DFT results

In the lab, Al0.5Ga1.5O3 (alloy, monoclinic beta, C2/m) shows a band gap of 5.15 eV (film, XPS energy loss onset). Within GLLB-SC, Ga3AlO6 (Cm, no. 8) (uniaxially strained by +1.5% along [001]) is found to have a computed smallest direct gap of 4.755 eV. MoSSe (P3m1) was studied in HSE06@PBE, where its computed smallest direct gap equals 1.415 eV. Within PBE+D3(BJ), MoSeTe (P-6m2, no. 187) (uniaxially strained by +0.75% along [1-100]) is found to have a computed smallest direct gap of 0.657 eV. Zn2SnGeO6 (R3, no. 146) was studied in DFT-PBE, where its computed smallest direct gap equals 2.156 eV.